DFT results

Formula & Space group & System & measured & Functional & Remark & Magnetic moment [μ_B/atom] \\
\hline
MnSe$_2$O$_5$ & #15 & (001) slab, film thickness 10.2 Å & - & DFT-HSE06 & - & 0.6 \\
LaCo$_2$ & #191 & (11$\bar{2}$0) slab, film thickness 9.7 Å & - & HISS & doubtful: the cells may be in different spin or electronic states, so their differences needn't come from the stated change & 1.0 \\
Sr$_4$MnRe$_3$Si$_4$ & #121 & - & - & DFT-r2SCAN & not the ground state & 0.4 \\
Cs2RuCl4Br2 & I4/mmm & - & - & DFT (LDA) & - & 0.2 \\
RhNiCuZn & F-43m & (110) surface, 8.2 Å film & - & vdW-DF-cx & doubtful: the smearing may have much effect on the result & 0.1 \\
RhNi$_3$ & #59 & - & - & DFT-HSE06 & - & 0.9 \\
LaRuFeSi$_2$ & #119 & (100) slab, film thickness 6.2 Å & - & vdW-DF-cx & - & 0.3 \\
Ga$_2$CrAlO$_6$ & #146 & - & - & DFT (LDA) & - & 0.3 \\
Fe$_2$AlB$_2$ & #65 & - & net moment = 0.48 μB/atom (at 2 K, by magnetometry, on a single crystal) & DFT-PBEsol & - & 0.5 \\
Fe$_3$PdNi$_6$ & #11 & (100) slab, film thickness 12.6 Å & - & DFT-r2SCAN & - & 1.4 \\
VCr$_2$CoRh$_4$ & #139 & - & - & DFT-r2SCAN & doubtful & 0.6 \\
Cs4CrSe4 & I-42m & - & - & vdW-DF2 & - & 0.2 \\
CoPt$_5$ & - & thin film exposing the (110) face, slab thickness ca. 8 Å, Miller indices {100} referred to the underlying cubic lattice & - & DFT-PBEsol & - & 0.5 \\
Co3RuNi4Si4 & Pm & - & - & DFT-r2SCAN & - & 0.3 \\
Cr2As & P4/nmm & (100) surface, 7.0 Å film & - & MS0 & doubtful & 1.0 \\
VRhSb & #216 & (110) slab, film thickness 6.4 Å & - & DFT (LDA) & - & 0.3 \\
Fe$_4$Ge & #87 & - & - & DFT-PBEsol & - & 1.6 \\
Ni$_7$Zn$_3$ & #12 & (100) slab, film thickness 12.4 Å & - & DFT-PBEsol & - & 0.2 \\
manganese aluminum (MnAl) & - & thin film exposing the (100) face, around 8 Å in thickness, indices relative to the ordered structure's axes, outermost Al exchanged for Ga & - & optB86b-vdW+SOC & - & 1.2 \\
NpPt & Cmcm & (010) surface, 10.3 Å film & - & DFT (LDA) & - & 2.0 \\
nickel(II) antimonate (NiSb$_2$O$_6$) & #136 & - & - & HISS & - & 0.2 \\
tetragonal Heusler FeRh$_2$Sn & - & - & saturation moment per atom = 0.925 μB (tetragonally distorted Heusler, 4.2 K) & HSE03 & - & 1.1 \\
IrCo & #62 & (010) slab, film thickness 8.4 Å & - & DFT-r2SCAN & - & 1.2 \\
TbNiAl$_2$ & #63 & - & saturation moment per atom = 1.755 μB (polycrystal, 2 K, isothermal magnetization) & PBEsol+U+SOC & - & 1.6 \\
Sr$_4$Ir$_2$O$_9$ & #164 & - & - & v2-sregTM & - & 0.3 \\
double perovskite La2ZnIrO6(010) & - & 11.5 Å film & - & vdW-DF-C09 & - & 0.1 \\
CuMnGaSeS$_2$ & #1 & - & - & DFT-r2SCAN & not the ground state & 0.8 \\
Co$_3$Pt$_4$Ni & #139 & (100) slab, film thickness 7.5 Å & - & DFT-PBEsol & - & 1.0 \\
Ti2V2Mn & I4/mmm & (110) surface, 4.3 Å film & - & DFT-r2SCAN & doubtful & 0.4 \\
LaScRu$_2$O$_6$ & #146 & - & - & DFT-PBEsol & - & 0.2 \\
Ti$_2$Co & #139 & (101) slab, film thickness 11.3 Å & - & DFT (LDA) & - & 0.0 \\
CsEuS$_2$ & #166 & - & - & PBEsol+SOC & - & 1.5 \\